Simulation summary

## CaAl2ZrO6 [R32]
SCAN results
cell volume per atom: 9.8 Å³ per atom

## CaMnBi2 [P4/nmm], +3% shear strain between [110] and [001]
r²SCAN results
remark: not the ground state
theoretical energy band gap: 0.00 eV
experiment: unstrained CaMnBi2 (P4/nmm): band gap = 0 eV (a metal, no gap)

## TiZr2O6 [P-3m1]
GGA-PBE results
theoretical minimum direct band gap: 2.008 eV

## InAlPSb [R3m]
SevenNet-l3i5 (machine-learned potential) results
cell volume per atom: 28.5 Å³ per atom

## ZrAl2 (zirconium dialuminide) [Fd-3m]
GGA-PBEsol results
remark: doubtful: differences from other cells or methods may come from unequal k-meshes, smearings or other settings; without LO-TO splitting
highest phonon wavenumber at q = 0 (without LO–TO splitting): 484 cm-1

## cubic BaTiO3 [Pm-3m], +1% biaxial strain in the (001) plane
GGA-PBE results
cell volume per atom: 13.2 Å³ per atom
experiment: unstrained BaTiO3 (Pm-3m): volume = 13.14 Å³/atom (298 K, diffraction)

## Pb3Hf2TiO9 [P4/mmm], under 12 GPa
r2SCANh results
theoretical energy band gap: 2.78 eV

## Na4Cl3Br [I4/mmm], ε_biax = +0.75% in the (100) plane
PBEsol+D3(BJ) results
theoretical energy band gap: 4.48 eV